First-principles data

When LuSbV₂O₈ (space group I-4m2, #119) is calculated with r2SCAN, the largest spin moment on one atom is 0.000 μB.

We ran PBE+U on CoMg₃Ge₂O₈ (space group P2₁/c, #14) and found that its largest spin moment on one atom is 2.720 μB.

When SnCo₂MgO₆ (space group Amm2, #38) is calculated with PBE+U, the largest spin moment on one atom is 2.900 μB.

When Ga₉Ni₃La₂ (space group Cmcm, #63) is calculated with PBE, the largest spin moment on one atom is 0.000 μB.

We ran PBE+U on YFe3Ga4O12 (space group C2) and found that its largest spin moment on one atom is 4.330 μB.

We ran PBEsol on iron(III) chloride (FeCl₃) (space group Pm-3m, #221) (P = 8 GPa) and found that its largest spin moment on one atom is 3.393 μB. In experiments on FeCl3 (R-3) at ambient pressure, the ordered moment is 4.3 μB (for Fe, at 4.2 K, by neutron diffraction).

We ran PBEsol on cubic cesium manganese trifluoride (space group Pm-3m, #221) and found that its largest spin moment on one atom is 4.161 μB. In experiments on CsMnF3 (Pm-3m), the ordered moment is 4.77 μB (for Mn, 10 K, neutron powder diffraction).

When Al₃Co₂Sm (space group P6/mmm, #191) is calculated with PBEsol, the largest spin moment on one atom is 5.388 μB.

When MnFeAlO4 (space group Pnma) is calculated with r2SCAN, the largest spin moment on one atom is 4.440 μB.

When AlNiF₅ (space group C2/m, #12) (+0.8% equibiaxial strain in (001)) is calculated with r2SCAN, the largest spin moment on one atom is 1.802 μB.

We ran r2SCAN on MnPb₂Sb₆O₁₈ (space group R3m, #160) and found that its largest spin moment on one atom is 4.640 μB.

When V₂CdP₄O₁₄ (space group P-1, #2) is calculated with PBE+U, the largest spin moment on one atom is 1.529 μB.

When GdNaSSe (space group R3m, #160) ((0001) in-plane biaxial strain of +3%, no out-of-plane cell relaxation) is calculated with PBEsol, the largest spin moment on one atom is 6.772 μB, the energy relative to the unstrained cell is 14.90 meV/atom and the mean in-plane stress, positive in tension is 3.245 GPa.

We ran r2SCAN on a 2D form of manganese difluoride (MnF₂) and found that its largest spin moment on one atom is 4.621 μB.

When barium manganese trioxide (BaMnO₃) (space group R3m, #160) is calculated with PBEsol, the largest spin moment on one atom is 2.528 μB. Experimentally, BaMnO3 (hexagonal, P63/mmc) has an ordered moment of 3 μB (for Mn, 1.8 K).

We ran PW91 on murashkoite (iron(III) phosphide) and found that its largest spin moment on one atom is 0.599 μB. Experiment gives it an ordered moment of 0.37 μB (for Fe, 4.2 K, Fe II site).